DFT results

We ran LDA (VWN) on PbB₂O₃F₂ (P31m) and found that its calculated direct band gap is 5.359 eV.
We ran HSE06 on Ca3Ga2O6 (I4/mmm) and found that its calculated direct band gap is 4.117 eV and its median energy of optical transitions is 10.35 eV.
We ran HSE06 on LiVOsSn (F-43m) (on the lattice of LiNbOsSn) and found that its calculated direct band gap is 1.316 eV.
We ran HSE06 on ordered Cd₀.₅Zn₀.₅O (P3m1) (+1% uniaxial strain along [1-100], other dimensions held) and found that its calculated direct band gap is 1.295 eV.
When C₄Br₄S₃ (P-1) (at 1 GPa) is calculated with rVV10, the calculated direct band gap is 1.052 eV.
When KLiZn₃O₄ (Cm) is calculated with SCAN+rVV10, the calculated direct band gap is 2.026 eV.
When C₁₈H₁₀I₂N₂ (P2₁/c) is calculated with HSE06+D3, the calculated direct band gap is 2.958 eV and the orientationally averaged effective hole mass (harmonic average) is 2.315 m0.
When Ca₃CdNb₂O₉ (P-3m1) is calculated with HSE06, the calculated direct band gap is 4.393 eV.
When ordered Mg₀.₅Zn₀.₅MoO₄ (P2) is calculated with HSE06@PBE, the calculated direct band gap is 4.238 eV.
When Sr₃Bi₂O₄Te₂ (R-3m) is calculated with HSE06+D3(BJ), the calculated direct band gap is 2.128 eV, the orientationally averaged effective hole mass (harmonic average) is 0.246 m0, the Voigt–Reuss–Hill shear modulus is 30.46 GPa, the VRH Young's modulus is 78.87 GPa, the second-order elastic constant C11 is 120.3 GPa and the second-order elastic constant C12 is 61.70 GPa.
When NaAl₂S₃I (Cm) is calculated with mBJ, the calculated direct band gap is 3.593 eV.
We ran HSE06+D3 on C₃ClN (P2₁/m) (at 3 GPa) and found that its calculated direct band gap is 4.709 eV and its orientationally averaged effective hole mass (harmonic average) is 1.172 m0.
When ordered Mg₀.₂₅Hg₀.₂₅Zn₀.₅Te (Amm2) (+2% biaxial strain in the (010) plane, other dimensions held) is calculated with MN12-SX, the calculated direct band gap is 1.169 eV.
When Al₂SeSCl₂ (Pm) (+1.2% uniaxial strain along [010]) is calculated with GW (G0W0@HSE06), the calculated direct band gap is 5.951 eV and the median energy of optical transitions is 10.09 eV.
We ran HSE06 on barium indate (Ima2) (-1% biaxial strain in the (001) plane) and found that its calculated direct band gap is 2.254 eV. In experiments on Ba2In2O5 (Ima2), the optical gap is 2.94 eV (at an unstated temperature, by diffuse reflectance spectroscopy, on a polycrystal).
When ordered MgSe₀.₁₂₅Te₀.₈₇₅ (Fmm2) (-0.75% biaxial strain in the (100) plane) is calculated with DD-RSH-CAM, the calculated direct band gap is 3.551 eV.
When C5H8NO3PS (P21/c) (at 4.5 GPa) is calculated with rVV10, the calculated direct band gap is 2.447 eV.
When Rb₂CdGeSe₄ (I-4) (+4.5% shear strain between [100] and [001]) is calculated with HSE06, the calculated direct band gap is 2.482 eV, the orientationally averaged effective hole mass (harmonic average) is 0.853 m0, the strain energy is 2.167 meV/atom and the σ_shear is 0.464 GPa.
We ran TPSSh on CaTiCl₆ (R-3) and found that its calculated direct band gap is 3.109 eV.
When Sr₄Zr₃O₁₀ (I4/mmm) is calculated with LDA, the calculated direct band gap is 3.334 eV.
We ran rVV10 on C₁₀H₁₂N₂O₈S₂ (P-1) (+1% biaxial strain in the (001) plane) and found that its calculated direct band gap is 3.338 eV.
We ran WC on alpha-cristobalite germanium dioxide (P4₁2₁2) (-2% uniaxial strain along [100]) and found that its calculated direct band gap is 3.573 eV. Experiment gives unstrained GeO2 (rutile, P42/mnm) a band gap of 4.68 eV.
When 2H-strontium nickelate is calculated with MS1, the calculated direct band gap is 2.241 eV.
When Cu₂HgGeSe₃Te (Cm) (+1.2% uniaxial strain along [010]) is calculated with HSE06 (remark: doubtful), the calculated direct band gap is 0.398 eV.